{"compound": "rhombohedral perovskite rubidium germanium iodide", "system": "-3% equibiaxial strain in (101̄0)", "method": "vdW-DF-cx", "remark": "doubtful: the k-mesh, or the interpolation on it, may be too coarse", "computed smallest direct gap [eV]": 0.495}
{"compound": "In6TeS5", "system": "sheet", "method": "DFT-PBEsol", "computed smallest direct gap [eV]": 1.957}
{"compound": "Cd3HgTe4", "space_group": "Cm", "system": "-0.5% biaxial strain in the (010) plane", "method": "DFT-PBEsol", "computed smallest direct gap [eV]": 0.227, "measured": "Cd0.75Hg0.25Te (alloy, F-43m): optical gap = 1.03 eV (film, electrodeposited, annealed at 300 C, optical absorption)"}
{"compound": "tetragonal hafnium oxide", "method": "HSE06@PBE", "computed smallest direct gap [eV]": 6.629, "measured": "HfO2 (phase not stated): smallest direct gap = 5.9 eV"}
{"compound": "CdZnSe₂", "space_group": "R3m", "system": "under biaxial strain of +2% in the (0001) plane, other dimensions fixed", "method": "MS2", "computed smallest direct gap [eV]": 1.107, "measured": "unstrained CdZnSe2 (alloy, F-43m): band gap = 2.1 eV (experimental value quoted from Adachi's 2009 compilation)"}
{"compound": "wurtzite indium antimonide", "space_group": "P6₃mc", "system": "-1.6% equibiaxial strain in (0001)", "method": "PBEsol0", "computed smallest direct gap [eV]": 0.626, "measured": "unstrained InSb (sphalerite, F-43m): band gap = 0.18 eV (at Γ)"}
{"compound": "double perovskite Ba2ScTaO6", "space_group": "Fm-3m", "method": "DFT (r2SCAN)", "computed smallest direct gap [eV]": 3.612, "measured": "band gap = 4.66 eV (powder, diffuse reflectance)"}
{"compound": "Ge₅Si₃", "space_group": "P3m1", "system": "+1.5% equibiaxial strain in (0001)", "method": "DFT-PBEsol", "remark": "doubtful: the gap is so narrow that the bands may be crossed or inverted", "computed smallest direct gap [eV]": 0.059}
{"compound": "Ga₂AlN₃", "space_group": "P6₃mc", "system": "sheared by +2.25% between the [0001] and [112̄0] axes", "method": "PBE0@PBE", "computed smallest direct gap [eV]": 4.477, "measured": "Ga2AlN3 (alloy, P63mc): band gap = 4.09 eV (film, photoluminescence peak)"}
{"compound": "rock-salt YN", "space_group": "Fm-3m", "system": "+1.6% uniaxial strain along [110], other dimensions held", "method": "B3LYP", "computed smallest direct gap [eV]": 2.066, "measured": "unstrained YN (Fm-3m): smallest direct gap = 1.45 eV (powder, optical absorption edge)"}
{"compound": "BaSrHf₂O₆", "space_group": "P4/mmm", "method": "PBE0@PBE", "computed smallest direct gap [eV]": 6.405}
{"compound": "HgZnTe₂", "space_group": "R3m", "method": "PBEsol0", "computed smallest direct gap [eV]": 1.442}